Calculated properties

GGA-PBE predicts that SrBaF4 (P4/mmm) has an enthalpy of formation of -3.89 eV/atom.
HSE06@PBE gives NaNbO3 (Amm2) a computed smallest valence-to-conduction band gap at the same k-point of 4.821 eV. Measurements on NaNbO3 (Pbcm) find a smallest direct gap of 4.45 eV (295 K, spectroscopic ellipsometry).
PET-MAD-S 1.6 (machine-learned potential) gives silicon dioxide (SiO₂) (#46) (under uniaxial strain of +0.75% in the [100] direction) an average volume per atom of 17.8 Å³ per atom. In the lab, unstrained SiO2 (P3121) shows a volume of 12.58 Å³/atom (diffraction).
rev-vdW-DF2 gives TeMoN₃F₃ (#8) an enthalpy of formation of -0.84 eV/atom.